When FeIr (Pm-3m) is calculated with r²SCAN, the volume is 13.4 Å³/atom.
When MgAl₄As₄Te (Pmn2₁) is calculated with r2SCAN+rVV10, the volume is 24.4 Å³/atom.
When ThTe₂ (thorium telluride) (P-3m1) is calculated with r²SCAN, the volume is 42.2 Å³/atom.
When the Cu-Be compound CuBe₂ (Fd-3m) is calculated with r²SCAN, the volume is 8.8 Å³/atom.
We ran r2SCAN+U on Cr₅O₁₂ (chromium oxide) (Pbcn) and found that its volume is 11.9 Å³/atom.
When TlAsO₃ (R-3) is calculated with vdW-DF3-opt2, the volume is 16.3 Å³/atom.
When Cu₁₂Hg₅InSn₅BTe₂₄ (P1) is calculated with HSEsol, the volume is 28.6 Å³/atom.
We ran r²SCAN on CuReN₂ (copper rhenium nitride) (P-6m2) and found that its volume is 10.7 Å³/atom.
When the W-Co-Ni compound W₂Co₅Ni (Amm2) is calculated with r²SCAN, the volume is 11.5 Å³/atom.
We ran r²SCAN on the Y-Ir compound Y₇Ir₆ (I4/mmm) and found that its volume is 21.3 Å³/atom.
We ran r2SCAN+rVV10 on MgCuP (magnesium copper phosphide) (F-43m) and found that its volume is 16.0 Å³/atom.
When Y₆GeV₅O₂₄ (P-1) is calculated with r2SCAN+U, the volume is 13.4 Å³/atom.
We ran r²SCAN on the Ti-Ag-Al compound Ti₂Ag₂Al (I4/mmm) and found that its volume is 16.7 Å³/atom.
We ran vdW-DF-cx on Y2Sc2O4(OH)2Se (Cmmm) and found that its volume is 14.3 Å³/atom.
We ran r2SCAN+U on Fe₂GaV₃O₁₂ (iron gallium vanadium oxide) (Cmcm) and found that its volume is 11.8 Å³/atom.
When Zr₇As₈ (zirconium arsenide) (Fm-3m) is calculated with r2SCAN+rVV10, the volume is 21.1 Å³/atom.
We ran r2SCAN+rVV10 on ZnAl₂SnSb₄ (zinc aluminum tin antimonide) (I-4) and found that its volume is 30.1 Å³/atom.
When BeScAlO₄ (beryllium scandium aluminum oxide) (Pnma) is calculated with GGA-PBEsol, the volume is 9.4 Å³/atom.
When Li₂Ti₄N₅ (lithium titanium nitride) (P-3m1) is calculated with r²SCAN, the volume is 10.7 Å³/atom.
We ran r2SCAN+U+rVV10 on pyrochroite Mn(OH)₂ (P-3m1) and found that its volume is 8.8 Å³/atom. Experiment gives Mn(OH)2 (P-3m1) a volume of 8.20 Å³/atom (300 K, diffraction).
When Zn2Br2ClF (Cmc21) is calculated with HSE06, the volume is 29.4 Å³/atom.
When CrMn11P23N (P1) is calculated with r²SCAN, the volume is 13.6 Å³/atom.
When CaMg₂F₆ (calcium magnesium fluoride) (C2/m) is calculated with r2SCAN0, the volume is 12.9 Å³/atom.
When Zr3Sb (P42/n) is calculated with r²SCAN, the volume is 23.2 Å³/atom.